First-principles data

According to rSCAN, AlPO$_{4}$ (Pnma, no. 62) has a calculated smallest direct gap of 6.567 eV.

According to PBE0@PBE, Ga$_{3}$InN$_{4}$ (Cm, no. 8) has a calculated smallest direct gap of 2.597 eV. As measured, Ga3InN4 (alloy, P63mc) has a band gap of 2.55 eV (film, 105 nm, 295 K, optical transmission).

At the DFT-PBE level, a free-standing 2D crystal of CdCl$_{2}$ shows a calculated smallest direct gap of 3.902 eV.

According to HSE06@PBE, Ga$_{3}$Se$_{2}$S (Cm, no. 8) has a calculated smallest direct gap of 1.806 eV.

At the hybrid DFT (HSE06) level, hexagonal WSi2 (P6222) (-4.5% biaxial strain in the (0001) plane, other dimensions held) shows a calculated smallest direct gap of 1.214 eV.

According to PBE0@PBE, Al$_{3}$AsSb$_{2}$ (P3m1, no. 156) (-3% equibiaxial strain in (10-10), other strain components zero) has a calculated smallest direct gap of 1.752 eV.

At the GW (G0W0 from PBE) level, rutile GeO$_{2}$ (P4$_{2}$/mnm, no. 136) shows a calculated smallest direct gap of 3.063 eV. As measured, it has a band gap of 4.6 eV (rutile, single crystal, spectroscopic ellipsometry).

At the HSE06@PBE level, SnSiS4 (C2) shows a calculated smallest direct gap of 2.676 eV.

According to hybrid DFT (HSE06), Al4PAsSb2 (P3m1) (on the lattice of Ga4PAsSb2) has a calculated smallest direct gap of 0.930 eV.

At the HSE06@PBE level, In$_{6}$P$_{5}$As (C222, no. 21) ((001) in-plane biaxial strain of +3%) shows a calculated smallest direct gap of 0.814 eV.

According to hybrid DFT (HSE06), BaPbTi$_{2}$O$_{6}$ (Amm2, no. 38) (at a pressure of 9 GPa) has a calculated smallest direct gap of 3.282 eV.

According to PBE+D3, InGaAl2Sb4 (Amm2) has a calculated smallest direct gap of 0.186 eV.

According to HSE06@PBE, Na$_{3}$SbSeS$_{3}$ (R3m, no. 160) ((0001) in-plane biaxial strain of -0.75%) has a calculated smallest direct gap of 2.819 eV.

According to GW (G0W0 from PBEsol), InGa$_{3}$P$_{2}$As$_{2}$ (Pmm2, no. 25) ((001) in-plane biaxial strain of +1%) has a calculated smallest direct gap of 1.231 eV.

According to DFT-PBE, Y$_{2}$HfGeO$_{7}$ (Cm, no. 8) has a calculated smallest direct gap of 4.523 eV.

According to hybrid DFT (HSE06), W$_{3}$MoSe$_{4}$Te$_{4}$ (Pmm2, no. 25) has a calculated smallest direct gap of 1.268 eV.